Task: estimate the r²SCAN result for the (10-10) facet of CaAl3C2N (P6_3/mmc, No. 194).
Answer: surface energy γ 1.42 J/m^2

Task: estimate the r²SCAN result for the (210) facet of YIrZn (Pnma, No. 62).
Answer: surface energy γ 1.26 J/m^2

Task: estimate the r²SCAN result for FeSb2 (I4/mcm).
Answer: largest local moment 2.84 μB, Js 0.50 T, unsigned degree of spin polarisation at EF 26 % and energy change from FM to the most stable non-FM ordering 81 meV per magnetic atom

Q: What does PBEsol give for the (111) facet of LiPt4CuZnAl (P4/mmm, No. 123)?
A: The vacuum work function is 4.44 eV.

Task: estimate the r²SCAN result for SrRuIn4 (Pmma, No. 51).
Answer: K0 61 GPa

Task: estimate the r2SCANh result for Ag24TeS7Br8 (P-1, No. 2) (no spin).
Answer: ρ 6.44 g/cm3

Task: estimate the r²SCAN result for the (210) facet of TiCr2 (Fd-3m, No. 227) (no spin).
Answer: vacuum work function 3.87 eV

Q: What does PBEsol give for SrPd2As2 (I4/mmm, No. 139)?
A: The atomic volume is 19.4 Å^3/atom.

Task: estimate the HSE06 without spin-orbit coupling, at 300 K result for Zn4GaAlAs2Se4 (P2, No. 3) (carriers: holes).
Answer: non-SOC HSE06 hole DOS mass 1.01 m_e

Q: What does r2SCAN+rVV10 give for CsTa8Si2Te8 (P4/m, No. 83)?
A: The ρ is 8.60 g/cm3, the atomization energy per atom is 5.78 eV atom⁻¹ and the DOS at EF is 0.131 per eV per atom.

Q: What does r²SCAN give for LiMgZnBeScSe5 (Pc, No. 7)?
A: The ρ is 4.42 g/cm3 and the atomization energy per atom is 3.86 eV atom⁻¹.

In the lab, GeSb4Te7 (P-3m1) shows a formation enthalpy of -135.32 kJ/mol (layered tetradymite-like, 298 K, silver-saturated, extrapolated from 455-505 K, EMF of galvanic cells).
Task: estimate the r2SCAN+D4 result for hexagonal GST147 (P-3m1, No. 164).
Answer: ΔHf -0.11 eV atom⁻¹

Q: What does r²SCAN give for CaIr2Be2 (C2/m, No. 12)?
A: The ρ is 10.01 g/cm3, the atomization energy per atom is 5.20 eV atom⁻¹ and the DOS at EF is 0.671 per eV per atom.

Task: estimate the r²SCAN result for CuRu2S2Cl (I4/mmm).
Answer: atomic volume 17.4 Å^3/atom

Task: estimate the PBEsol result for Ti3C2As (P6_3/mmc, No. 194).
Answer: K0 202 GPa

Task: estimate the r2SCAN+rVV10 result for Hg10TiGe4Te20 (I-4, No. 82).
Answer: ΔHf -0.17 eV atom⁻¹

Task: estimate the the study of a defect (r2SCAN, against HSE06's band edges) result for interstitial H (H_i) in gallium(I) iodide (Cmcm, No. 63).
Answer: formation energy of the defect with the Fermi level at mid-gap, under growth conditions that favour it 1.07 eV

Task: estimate the a learned potential, Reuss's bound at 300 K, on a structure that the potential relaxed and DFT didn't result for TaNi2Te2 (Pnma, No. 62).
Answer: Reuss-averaged bulk modulus BR at 300 K (ML potential) 41.2 GPa

Task: estimate the r²SCAN result for Li2MgGe (F-43m, No. 216).
Answer: K0 45 GPa

Task: estimate the r2SCAN+rVV10 result for the (201) facet of antimony sulfide bromide (Pnma, No. 62).
Answer: surface energy γ 0.23 J/m^2

Q: What does r²SCAN give for Mn5Ru6Sb5 (I-4)?
A: The K0 is 145 GPa.

Q: What does r²SCAN give for Cu4Pd12S7 (I-43m, No. 217)?
A: The ρ is 8.17 g/cm3, the energy above the lowest-energy combination of other phases is 164 meV per atom, the atomization energy per atom is 3.88 eV atom⁻¹ and the DOS at EF is 0.46 per eV per atom.

Q: What does PET-MAD give for the (110) facet of CuGe2N3 (Cmc2_1, No. 36)?
A: The MLIP molecular adsorption energy of NH3 (MLIP-relaxed structures) is -1.62 eV.

Q: What does r²SCAN give for the (111) facet of Ni2In2O7 (Fd-3m, No. 227) (no spin) (remark: may be polar)?
A: The surface energy γ is 1.76 J/m^2.

Task: estimate the r²SCAN result for the (010) facet of Rb2Ir3Ge2As (Cmcm, No. 63).
Answer: surface energy γ 0.24 J/m^2

Task: estimate the r2SCAN+U+rVV10 result for LiCa2Mg12Ni4AlO20 (C2/m, No. 12).
Answer: largest local moment 1.65 μB, Js 0.00 T and energy change from FM to the most stable non-FM ordering -106 meV per magnetic atom

Task: estimate the r²SCAN result for NaAlS2 (R-3m, No. 166).
Answer: calculated energy band gap 3.12 eV

Task: estimate the r2SCAN+D4 result for GeSeS (C2/c, No. 15).
Answer: ΔHf -0.35 eV atom⁻¹

Task: estimate the r2SCAN+rVV10 result for the (010) facet of K3BiO (Cm, No. 8).
Answer: E_vac − E_VBM 2.83 eV

Measurements on WO3 (P21/c) find a volume of 13.22 Å³/atom (diffraction).
Task: estimate the HSE06 result for tungstia (P6_3cm, No. 185).
Answer: atomic volume 15.0 Å^3/atom

Q: What does r2SCAN+rVV10 give for Nb18Sb11Te31 (P3m1, No. 156)?
A: The ρ is 7.47 g/cm3, the energy above the lowest-energy combination of other phases is 284 meV per atom, the atomization energy per atom is 4.05 eV atom⁻¹ and the DOS at EF is 0.36 per eV per atom.

Q: What does r²SCAN give for KLiLa4Ge2Te3 (P3m1, No. 156)?
A: The calculated smallest direct band-gap energy Eg,dir is 0.19 eV.